Task: estimate the r²SCAN result for a neutral vacancy on the oxygen sublattice in trigonal Ag5SnPbO6 (space group P312, no. 149) (26 atoms per supercell).
Answer: average outward breathing displacement of the defect's nearest neighbours -0.080 Å and largest host-atom relaxation distance 0.428 Å

Task: estimate the PET-MAD-S 1.6 (machine-learned potential) result for monoclinic Ga6N2As3Sb (space group Cm, no. 8).
Answer: cell volume per atom 19.3 A^3/atom

Q: What does PBE give for a (110) slab of cubic Pd (palladium) (space group Fm-3m, no. 225) (12.5 Å thick film)?
A: The calculated bandgap energy is 0.00 eV.
In the lab, bulk Pd (Fm-3m) shows a band gap of 0 eV (a metal, no gap).

Task: estimate the PBEsol result for a (001) film of NiSi (about 11 Å thick, with Co for the outermost Ni).
Answer: N(E) within ~0.2 eV of EF 0.361 states/eV per atom

Q: What does HSE06@PBE give for the (100) surface of HInO2 (space group Pmn21) (16.7 Å film)?
A: The calculated Eg^dir is 3.128 eV.
In the lab, HInO2 (Pmn21) shows an optical gap of 3.7 eV (at an unstated temperature, by diffuse reflectance, on a powder).

Task: estimate the SCAN result for scandium on the tantalum site in rhombohedral HfTaC2 (space group R-3m, no. 166) (doped with 25% scandium).
Answer: N(E) within ~0.4 eV of EF 0.191 states/eV per atom

Task: estimate the PBEsol result for half-Heusler NiZnSb(110) surface (6.2 Å thick film).
Answer: work function Φ 4.64 eV

Q: What does PBE0@PBE give for rhombohedral Li2CdZnP2(11-20) surface (space group R3m, no. 160) (4.2 Å thick film)?
A: The E_vac − E_CBM is 2.23 eV.

Q: What does LDA give for tetragonal NaLi2CuTiSe4 (space group P-42m, no. 111) (remark: doubtful: it includes the strain energy of another functional's geometry)?
A: The excess enthalpy over a mechanical mixture of P-43m NaCu3TiSe4 and P-43m NaLi3TiSe4 is -11.98 meV atom⁻¹.

Q: What does PBEsol+D3(BJ) give for the (110) surface of chalcopyrite CuGaTe2 (space group I-42d) (8.5 Å film)?
A: The ionization potential (IP) is 4.79 eV.

Q: What does r²SCAN give for monoclinic Hf3ZrC2Si2 (space group Pm, no. 6)?
A: The average bond length from Zr to its 7 closest atoms is 2.613 Å and the average bond length from Hf to its 7 closest atoms is 2.619 Å.

Task: estimate the HSE06@PBE result for the (100) surface of alpha-cristobalite-like CO2 (space group P41212) (8.2 Å film).
Answer: calculated Eg^dir 7.385 eV